DFT-PBEsol gives Zr3Nb3CN5 (Cm) a mean atomic volume of 11.2 Å³/atom.

Experiment gives unstrained ScN (Fm-3m) a volume of 11.46 Å³/atom (diffraction). DFT-PBE predicts that rock salt ScN ((001)-plane biaxial strain: +3%) has a mean atomic volume of 12.0 Å³/atom.

DFT-PBE gives barium scandium niobium oxide (Ba2ScNbO6) (P4/mmm) (+0.5% uniaxial deformation along [110]) a mean atomic volume of 14.4 Å³/atom.

SCAN gives a two-dimensional (2D) nanosheet of BiSbS3 (biaxial in-plane strain ε = +6%) an electron effective mass of 0.16 m_0.

PET-OMat-S (machine-learned potential) gives indium gallium arsenide (InGa2As3) (Imm2) a mean atomic volume of 25.7 Å³/atom.

DFT-PBEsol predicts that ordered In0.4Ga0.4Al0.2P (C2) (C2 configuration) (remark: doubtful: it relaxed to a cell whose proportions differ from the given one's by over 8%) has a computed Eg of 1.29 eV.

MACE-MPA-0 (machine-learned potential) predicts that the Nb-Re compound NbRe (Cmmm) has a mean atomic volume of 16.3 Å³/atom.

DFT-r2SCAN predicts that magnesium indium hafnium oxide (MgIn2HfO6) (P-3m1) (+1.5% uniaxial deformation along [11-20]) (remark: without LO-TO splitting) has a maximum zone-center phonon frequency (no LO-TO splitting) of 686 1/cm.

Experimentally, GaN (F-43m) has an electronic permittivity of 5.35 (zinc blende, single crystal, 300 K) and a refractive index of 2.5 (zincblende, at 413 nm). DFT-PBE gives zinc blende GaN (F-43m) a relative permittivity εr (electronic contribution, averaged over directions) of 6.152, a static refractive index n(0) averaged over directions of 2.480 and an extraordinary minus ordinary refractive index of 0.000.

DFT-r2SCAN gives HfGe3O8 (Immm) a mean atomic volume of 10.2 Å³/atom.

DFT-PBEsol predicts that Lu4ScGaAl2O12 (R3) has a computed Eg of 3.61 eV.

In experiments on Sr3PbO (Pm-3m), the volume is 27.32 Å³/atom (diffraction). DFT-PBEsol predicts that antiperovskite Sr3PbO has a mean atomic volume of 26.9 Å³/atom.

DFT-PBE gives Tl12NFBr8 (P4/m) a mean atomic volume of 34.2 Å³/atom.

DFT-PBEsol gives lonsdaleite (C) (+2% biaxial strain in (0001), no Poisson relaxation) (remark: doubtful) an E_strain of 17.30 meV atom⁻¹.

DFT-PBEsol gives the W-Mo compound WMo2 (P-3m1) (+3% uniaxial deformation along [0001]) a lowest ω_opt(Γ) (< 0 if imaginary) of 182.5 1/cm.

Experimentally, HfO2 (P21/c) has a volume of 11.53 Å³/atom (diffraction). SevenNet-l3i5 (machine-learned potential) gives baddeleyite-type HfO2 a mean atomic volume of 11.7 Å³/atom.

GFN1-xTB (tight binding) predicts that FeTi2S2Se2 (C2/m) (at p = 10 GPa) (remark: doubtful: it relaxed to a cell whose proportions differ from the given one's by over 8%) has a mean density of states in a window of roughly ±0.2 eV centred on EF of 1.697 states/eV per atom.

DFT-PBEsol gives Ba2TiTaO6 (P4/mmm) (-3% biaxial strain in the (001) plane, other dimensions held) a mean density of states in a window of roughly ±0.2 eV centred on EF of 0.190 states/eV per atom, an E_strain of 38.92 meV atom⁻¹ and a direction-averaged in-plane stress σip (positive for tension) of -16.68 GPa.

DFT-PBEsol gives Sn2Sb2O7 (P21/c) an average distance from the Sb site to its 4 nearest neighbors of 1.933 Å.

DFT-PBEsol predicts that Sn3Si (P-4m2) has a bulk elastic modulus of 50 GPa.

In the lab, PdCrO2 (R-3m) shows an ordered moment of 2.2 μB (for Cr, at 2 K, by neutron diffraction, on a single crystal). DFT-PBE gives palladium chromium oxide (PdCrO2) (C2/m) ((010)-plane biaxial strain: -1.5%) a mean density of states in a window of roughly ±0.4 eV centred on EF of 0.284 states/eV per atom, a largest single-site spin moment (m_max) of 2.620 μB, an E_strain of 6.552 meV atom⁻¹ and a direction-averaged in-plane stress σip (positive for tension) of -6.041 GPa.

revTPSS gives chromium niobium oxide (CrNbO4) (I-4m2) ((001)-plane biaxial strain: +2%) a magnetization M of 0.50 μ_B/atom.

PW91 predicts that Zr6CN3 (R3) ((0001)-plane biaxial strain: -4.5%) has a mean density of states in a window of roughly ±0.2 eV centred on EF of 0.638 states/eV per atom.

DFT-PBE gives ordered Zr0.4Ti0.6N (C2/m) (+1.2% uniaxial deformation along [001]) a mean atomic volume of 10.8 Å³/atom.